With WC, we obtain for K3AgCl4 (space group Cmmm) a conduction-band effective mass of 0.44 m_e.
With r²SCAN+rVV10, we obtain for ordered Ta1.5Nb0.5Re (space group No. 123) a D(E) averaged from about 0.2 eV below to about 0.2 eV above EF of 0.398 states/eV per atom.
With DFT (LDA), we obtain for BaLaTe2 (space group No. 166) a V/N of 35.6 A^3/atom.
With DFT-r2SCAN, we obtain for Rb2ScCl5 (space group No. 123) (in the Cs2ScCl5 lattice) a mean NN distance of 2.779 Å and an average distance from the Rb site to its 10 nearest neighbors of 3.688 Å.
Calculations on CdHgSeTe (space group Pm) (-1.6% uniaxial strain along [001]) with N12 (remark: without LO-TO splitting) yield a top zone-centre optical mode of 169 1/cm.
Calculations on Mg2Si (space group No. 225) ((111)-plane biaxial strain: -1%) with DFT-r2SCAN yield a calculated minimum vertical band gap of 2.437 eV. In experiments on unstrained Mg2Si (Fm-3m), the smallest direct gap is 2.17 eV (roughly, at 77 K, by reflectivity).
Calculations on ZrAuIn (space group No. 216) with MS0 yield a calculated minimum vertical band gap of 0.831 eV.
With DFT-PBEsol, we obtain for SrCd2P2 (space group P-3m1) (on the lattice of CaCd2P2) (remark: doubtful) a static dielectric constant of 18.9.